Calculated properties

| Formula | Symmetry | Method | Cell volume per atom [A^3/atom] | experiment |
|---|---|---|---|---|
| Fe$_3$PtNi$_2$ | No. 12 | PET-OMat-S (machine-learned potential) | 12.2 | - |
| rock-salt LaS | Fm-3m | DFT (PBEsol) | 24.4 | volume 24.24 Å³/atom (diffraction) |